[PBE] BiSn (I-4m2), +3.6% biaxial strain parallel to (100), zero out-of-plane strain (remark: without LO-TO splitting): highest-frequency Γ mode without LO–TO splitting = 65 cm-1
[PBEsol] AlCsSe2 (Fd-3m) (remark: without LO-TO splitting): highest-frequency Γ mode without LO–TO splitting = 374 cm-1
[PBE] AlGa5P6 (P3m1), (0001) plane strained biaxially by -0.5% (remark: without LO-TO splitting): highest-frequency Γ mode without LO–TO splitting = 443 cm-1
[PBE+D3(BJ)] MoTaSe4 (P-6m2), +3% biaxial strain parallel to (0001), zero out-of-plane strain (remark: without LO-TO splitting): highest-frequency Γ mode without LO–TO splitting = 320 cm-1
[MACE-MPA-0 (machine-learned potential)] Pb2CaLi (F-43m), same cell size and shape as LiCaIn2 (remark: without LO-TO splitting): highest-frequency Γ mode without LO–TO splitting = 256 cm-1
[PET-OMAD-S (machine-learned potential)] TaVS5 (I4mm) (remark: without LO-TO splitting): highest-frequency Γ mode without LO–TO splitting = 512 cm-1
[LDA] rock-salt ZnO, (001) plane strained biaxially by -1% (remark: without LO-TO splitting): highest-frequency Γ mode without LO–TO splitting = 280 cm-1 [experiment: unstrained ZnO (P63mc): highest zone-centre phonon = 551.7 cm⁻¹ (single crystal, 10 K, inelastic neutron scattering)]
[PET-OMAD-S (machine-learned potential)] Ga4P3Sb (R3m), same cell size and shape as In4P3Sb (remark: without LO-TO splitting): highest-frequency Γ mode without LO–TO splitting = 281 cm-1
[MACE-MPA-0 (machine-learned potential)] TiTaC2 (P4/mmm), +2% uniaxial strain along [100], other dimensions held (remark: without LO-TO splitting): highest-frequency Γ mode without LO–TO splitting = 576 cm-1
[SevenNet-0 (machine-learned potential)] Sr2BiNbO6 (P4/mmm) (remark: without LO-TO splitting): highest-frequency Γ mode without LO–TO splitting = 699 cm-1
[PBEsol] AgSe (F-43m) (remark: without LO-TO splitting): highest-frequency Γ mode without LO–TO splitting = 164 cm-1
[PET-OMAD-S (machine-learned potential)] TiTaSi2 (Cmmm), (010) plane strained biaxially by -0.8% (remark: without LO-TO splitting): highest-frequency Γ mode without LO–TO splitting = 405 cm-1
[PBEsol] willemite-II Si3N4 (I-43d) (remark: without LO-TO splitting): highest-frequency Γ mode without LO–TO splitting = 922 cm-1 [experiment: Si3N4 (P63/m): highest zone-centre phonon = 1047 cm⁻¹ (Raman)]
[PBE] Zn3LaSi2 (P6/mmm) (remark: without LO-TO splitting): highest-frequency Γ mode without LO–TO splitting = 295 cm-1
[LDA] rock-salt MgO, -2.4% uniaxial deformation along [111] (remark: without LO-TO splitting): highest-frequency Γ mode without LO–TO splitting = 432 cm-1 [experiment: unstrained MgO (rocksalt, Fm-3m): highest zone-centre phonon = 396 cm⁻¹ (single crystal, 300 K, infrared spectroscopic ellipsometry)]
[PET-OMat-S (machine-learned potential)] Pd3Fe (Pmmm) (remark: without LO-TO splitting): highest-frequency Γ mode without LO–TO splitting = 205 cm-1
[GFN1-xTB (tight binding)] wurtzite AlAs (P63mc) (remark: without LO-TO splitting): highest-frequency Γ mode without LO–TO splitting = 343 cm-1 [experiment: AlAs (zinc blende, F-43m): highest zone-centre phonon = 363 cm⁻¹ (Raman)]
[SevenNet-0 (machine-learned potential)] Sb2FeAlO6 (C2/m) (remark: without LO-TO splitting): highest-frequency Γ mode without LO–TO splitting = 748 cm-1
[Stillinger-Weber (force field)] Zn2SSe (P3m1) (remark: without LO-TO splitting): highest-frequency Γ mode without LO–TO splitting = 446 cm-1
[MACE-MPA-0 (machine-learned potential)] PdGe (P63mc), same cell size and shape as PbGe (remark: without LO-TO splitting): highest-frequency Γ mode without LO–TO splitting = 104 cm-1
[EAM (force field)] W2Ta (I4/mmm) (remark: without LO-TO splitting): highest-frequency Γ mode without LO–TO splitting = 183 cm-1
[PBE] Si2GeO6 (C2), (010) plane strained biaxially by -1.6% (remark: without LO-TO splitting): highest-frequency Γ mode without LO–TO splitting = 1080 cm-1
[r2SCAN] CSi7 (Pmm2) (remark: without LO-TO splitting): highest-frequency Γ mode without LO–TO splitting = 701 cm-1
[PET-OMat-S (machine-learned potential)] TaNb3Co8 (R3m) (remark: without LO-TO splitting): highest-frequency Γ mode without LO–TO splitting = 356 cm-1
[PBE] AlN (F-43m) (remark: without LO-TO splitting): highest-frequency Γ mode without LO–TO splitting = 643 cm-1 [experiment: AlN (F-43m): highest zone-centre phonon = 646 cm⁻¹ (film, infrared spectroscopic ellipsometry)]
[MACE-MPA-0 (machine-learned potential)] Al2Co (P-3m1) (remark: without LO-TO splitting): highest-frequency Γ mode without LO–TO splitting = 300 cm-1
[PBEsol] AgIn (P-6m2), +3% biaxial strain in the (0001) plane (remark: without LO-TO splitting): highest-frequency Γ mode without LO–TO splitting = 153 cm-1
[RPBE] t-ZrO2 (remark: without LO-TO splitting): highest-frequency Γ mode without LO–TO splitting = 613 cm-1 [experiment: highest zone-centre phonon = 648 cm⁻¹ (tetragonal, powder, Raman spectroscopy)]
[PBE] Al4P3As (Amm2), (001) plane strained biaxially by -3.6% (remark: without LO-TO splitting): highest-frequency Γ mode without LO–TO splitting = 444 cm-1
[SevenNet-0 (machine-learned potential)] PTaO4 (Cmmm) (remark: without LO-TO splitting): highest-frequency Γ mode without LO–TO splitting = 872 cm-1
[PBE] Mg3SSeTe (P3m1) (remark: without LO-TO splitting): highest-frequency Γ mode without LO–TO splitting = 352 cm-1
[r2SCAN] B1 InSe (remark: without LO-TO splitting): highest-frequency Γ mode without LO–TO splitting = 92 cm-1 [experiment: InSe (gamma (layered), R3m): highest zone-centre phonon = 227 cm⁻¹ (Raman)]